DFT results

Fe2Ni3Pd (P4/mmm) / SevenNet-l3i5 (machine-learned potential) / volume per atom: 11.9 Å³ per atom
AgTlTe (Pnma), +1.6% equibiaxial strain in (001) / HSE06 hybrid DFT / volume per atom: 29.0 Å³ per atom [observed: unstrained AgTlTe (Pnma): volume 27.63 Å³/atom (diffraction)]